Simulation summary

[AM05] IrCoSi₂ [P2₁, monoclinic] (remark: doubtful: it includes the strain energy of another functional's geometry): formation energy = -0.7 eV/atom
[r2SCAN meta-GGA] MnP-type NiGe (remark: doubtful: it includes the strain energy of another functional's geometry): formation energy = -0.3 eV/atom
[PBE+D3(BJ)] TiSn₂S₄Se₂ [C2/m, monoclinic]: formation energy = -0.7 eV/atom
[GGA-PBE] scheelite-type AgReO₄ (remark: doubtful): formation energy = -1.3 eV/atom; vs measured: formation enthalpy -736.4 kJ/mol
[r²SCAN+D3(BJ)] Ga₂NAs [Pmc2₁, orthorhombic] (remark: doubtful: it includes the strain energy of another functional's geometry): formation energy = -0.3 eV/atom
[GGA-PBEsol] Cu2Zn [Cmcm]: formation energy = -0.1 eV/atom
[MACE-MPA-0+D3(BJ) (machine-learned potential)] LiBiSb7InTe14 [Pm]: formation energy = -0.2 eV/atom
[RPBE] Bi₅Si₃ [Pm3̄m, cubic] (remark: doubtful: it includes the strain energy of another functional's geometry): formation energy = 0.5 eV/atom
[GGA-PBEsol] LiCuS [P4₂/mmc, tetragonal]: formation energy = -0.7 eV/atom
[SevenNet-0 (machine-learned potential)] MgZnO2 [R3m]: formation energy = -2.1 eV/atom
[PET-OMat-S (machine-learned potential)] CoPtNi [P3m1, trigonal]: formation energy = 0.0 eV/atom
[GGA-PBE] Fe₂Pt₃Ni₃ [P4mm, tetragonal]: formation energy = -0.1 eV/atom
[GGA-PBE] InScAl₂O₆ [R3, rhombohedral] (remark: doubtful: it includes the strain energy of another functional's geometry): formation energy = -2.7 eV/atom
[DFT-LDA] SnGe3SSe3 [Pm] (remark: doubtful: it includes the strain energy of another functional's geometry): formation energy = -0.3 eV/atom
[r²SCAN+SOC] Th₃Si₂ [P4/mbm, tetragonal] (remark: doubtful: it includes the strain energy of another functional's geometry): formation energy = -0.7 eV/atom; vs measured: formation enthalpy -279.6 kJ/mol (298 K)
[GGA-PBEsol] Ca2Mg2OF6 [Pmmn]: formation energy = -3.5 eV/atom
[DFT-LDA] Ge₂PbC₃ [P3m1, trigonal] (remark: doubtful: it includes the strain energy of another functional's geometry): formation energy = 0.9 eV/atom
[r2SCAN meta-GGA] MoSn₃O₈ [Cmmm, orthorhombic] (remark: doubtful: it includes the strain energy of another functional's geometry): formation energy = -1.9 eV/atom
[GGA-PBE] MgYRu [Cmcm, orthorhombic] (remark: doubtful: it includes the strain energy of another functional's geometry): formation energy = -0.1 eV/atom
[r2SCAN meta-GGA] InS [I4/mcm, tetragonal]: formation energy = -0.6 eV/atom; vs measured: InS (Pnnm): formation enthalpy -138.1 kJ/mol, or -0.7157 eV/atom (298.15 K)
[GGA-PBEsol] RhTaO₄ [I4₁md, tetragonal]: formation energy = -2.0 eV/atom
[GGA-PBEsol] ZrO2 [Pca21] (remark: doubtful: it includes the strain energy of another functional's geometry): formation energy = -3.5 eV/atom; vs measured: ZrO2 (phase not stated): formation enthalpy -258.2 kcal/mol (298 K)
[GGA-PBE] LiCd₅Ag₆Sn₄ [Fmm2, orthorhombic]: formation energy = 0.0 eV/atom
[MACE-MPA-0 (machine-learned potential)] CoRu3Si8 [Pm-3m]: formation energy = -0.3 eV/atom